Simulation summary

formula & space group & case & functional & remark & result & lab value \\
\hline
Ba6PtS5 & C2/m, no. 12 & neutral Ba-site vacancy (site 2 of 2), 36-atom cell & HSE06 & - & theoretical widest gap near the Fermi level 2.399 eV; theoretical gap between filled and empty levels 0.063 eV; net spin moment of the cell 2 μB; largest spin moment on one atom 0.699 μB & - \\
Ba8Mg4AsO11 & C2, no. 5 & - & HSE06 & doubtful: the run may have ended in a false, metastable or unconverged electronic or spin state & theoretical widest gap near the Fermi level 2.039 eV; largest spin moment on one atom 0.000 μB & - \\
In3GaAl4N8 & Pm & neutral In interstitial, 32-atom cell & DD-r2SCANH & - & theoretical widest gap near the Fermi level 1.616 eV; theoretical gap between filled and empty levels 0.000 eV & - \\
Mg2SiO4 (magnesium orthosilicate) & Cmc21, no. 36 & Na-for-Si substitution, 1 in 6 & HSE06 & - & theoretical widest gap near the Fermi level 4.180 eV; theoretical gap between filled and empty levels 0.118 eV; net spin moment of the cell 3 μB; largest spin moment on one atom 0.699 μB & undoped Mg2SiO4 (forsterite, olivine, Pnma): band gap = 8.8 eV (approximate) \\
Ga8P7As & Cm, no. 8 & - & HSE06 & - & theoretical widest gap near the Fermi level 2.182 eV; theoretical gap between filled and empty levels 2.182 eV & - \\
Mg24CSe23 & R3 & - & LDA & - & theoretical widest gap near the Fermi level 1.647 eV; theoretical gap between filled and empty levels 0.000 eV & - \\
In3Ga3Al2P8 & Pmm2, no. 25 & S-for-P substitution (next to 1 Al, 1 Ga and 2 In), 1 in 16 & r2SCAN & - & theoretical widest gap near the Fermi level 1.481 eV; theoretical gap between filled and empty levels 0.000 eV & - \\
Rb2Li2ZrTe4 & C2, no. 5 & - & HSE06 & - & theoretical widest gap near the Fermi level 2.371 eV; theoretical gap between filled and empty levels 2.371 eV & - \\
Cs2H2Hg3OI8 & P1 & Zn substituting for Hg (4-fold site), 1 in 6 & LDA & - & theoretical widest gap near the Fermi level 1.702 eV; theoretical gap between filled and empty levels 1.702 eV & - \\
beta-Sr2SiO4 & P21/c & H substituting for O (site 3 of 4), 1 in 16 & SCAN0 & - & theoretical widest gap near the Fermi level 3.881 eV; theoretical gap between filled and empty levels 3.006 eV; net spin moment of the cell 1 μB; largest spin moment on one atom 0.131 μB & - \\
LiH3O2 & C2/m, no. 12 & neutral H-site vacancy (site 1 of 2), 48-atom cell & HSE06+D3 & - & theoretical widest gap near the Fermi level 3.703 eV; theoretical gap between filled and empty levels 3.162 eV; net spin moment of the cell 1 μB & - \\
AcZnPO & R-3m & - & PBEsol & - & theoretical widest gap near the Fermi level 0.891 eV; theoretical gap between filled and empty levels 0.891 eV & - \\
Hg2SiTe4 & I-4 & - & HSE06 & - & theoretical widest gap near the Fermi level 1.357 eV; theoretical gap between filled and empty levels 1.357 eV & - \\
BaI2O6 & C2/c, no. 15 & N-for-O substitution (site 3 of 3), 1 in 24 & r2SCAN+D4 & doubtful & theoretical widest gap near the Fermi level 1.742 eV & - \\
LiNbO3-type zinc metastannate & - & Si-for-O substitution, 1 in 24 & HSE06 & - & theoretical widest gap near the Fermi level 1.605 eV; theoretical gap between filled and empty levels 1.069 eV & undoped ZnSnO3 (R3c): band gap = 3.4 eV \\
chalcopyrite cadmium germanium arsenide & - & Bi-for-Ge substitution, 1 in 10 & r2SCAN & - & theoretical widest gap near the Fermi level 0.203 eV; theoretical gap between filled and empty levels 0.000 eV & undoped CdGeAs2 (I-42d): band gap = 0.57 eV \\
ScGaAlN3 & P63mc, no. 186 & - & rVV10 & - & theoretical widest gap near the Fermi level 2.920 eV; theoretical gap between filled and empty levels 2.920 eV & - \\
cubic perovskite strontium metasilicate & - & Ta-for-Sr substitution, 1 in 7 & BEEF-vdW & doubtful: the moment doesn't fit the electron count, so bands are partly filled on this k-mesh & theoretical widest gap near the Fermi level 2.782 eV; theoretical gap between filled and empty levels 0.000 eV & - \\
Sc2I3 & C2/m, no. 12 & Ti-for-Sc substitution (4-fold site), 12.5% Ti & r2SCAN+D3(BJ) & - & theoretical widest gap near the Fermi level 0.429 eV; theoretical gap between filled and empty levels 0.429 eV & - \\
CdZnGeO4 & Cm, no. 8 & N-for-O substitution (site 4 of 8), 4.17% N & r2SCAN & - & theoretical widest gap near the Fermi level 0.788 eV; theoretical gap between filled and empty levels 0.788 eV & - \\
Ba2HgPSb & P-1, no. 2 & neutral P-site vacancy, 30-atom cell & LDA & - & theoretical widest gap near the Fermi level 0.346 eV; theoretical gap between filled and empty levels 0.000 eV & - \\
In7GaPAs7 & P1, no. 1 & - & r2SCAN0 & - & theoretical widest gap near the Fermi level 1.403 eV; theoretical gap between filled and empty levels 1.403 eV & - \\
AgGa3As2Se2 & P-4m2, no. 115 & Hg-for-Ag substitution, 1 in 4 & HSE06 & - & theoretical widest gap near the Fermi level 0.676 eV; theoretical gap between filled and empty levels 0.000 eV & - \\
In3Ga2Al3As8 & P222, no. 16 & neutral antisite As on the Al sublattice (site 2 of 2), 32-atom cell & HSE06 & - & theoretical widest gap near the Fermi level 0.294 eV; theoretical gap between filled and empty levels 0.294 eV & - \\
In2TeS & Pmn21, no. 31 & neutral antisite In on the Te sublattice, 32-atom cell & HSE06 & - & theoretical widest gap near the Fermi level 0.342 eV; theoretical gap between filled and empty levels 0.000 eV & - \\
Mg3Y2Si3N8 & Pm & neutral Y interstitial, 32-atom cell & WC & - & theoretical widest gap near the Fermi level 1.069 eV; theoretical gap between filled and empty levels 0.000 eV & - \\
BaSrTl2I6 & R3, no. 146 & - & HSE06 & - & theoretical widest gap near the Fermi level 4.352 eV; theoretical gap between filled and empty levels 4.352 eV & - \\
Y2Sc4O9 & Cm & S substituting for O (site 7 of 9), 3.7% S & HSE12s & - & theoretical widest gap near the Fermi level 4.556 eV; theoretical gap between filled and empty levels 4.556 eV & - \\
ZrPtSSe3 & Pm, no. 6 & neutral antisite Pt on the Zr sublattice, 24-atom cell & HSE06+D3(BJ) & - & theoretical widest gap near the Fermi level 0.907 eV; theoretical gap between filled and empty levels 0.907 eV & - \\
SnGeSi10 & Pmm2, no. 25 & - & rSCAN & - & theoretical widest gap near the Fermi level 0.437 eV; theoretical gap between filled and empty levels 0.437 eV & - \\
wolframite-type scandium niobate & - & - & LDA & - & theoretical widest gap near the Fermi level 3.434 eV; theoretical gap between filled and empty levels 3.434 eV & optical gap = 4.8 eV (from a fit with excitons, not a Tauc plot, at room temperature, by diffuse reflectance, on a powder) \\
m-lanthanum niobate & - & Sb-for-Nb substitution, 1 in 4 & HSE06 & doubtful: the cell's symmetry or starting geometry may have kept it from a lower structure & theoretical widest gap near the Fermi level 5.483 eV; theoretical gap between filled and empty levels 5.483 eV & undoped LaNbO4 (monoclinic fergusonite, C2/c): band gap = 4.35 eV (powder, UV-vis diffuse reflectance) \\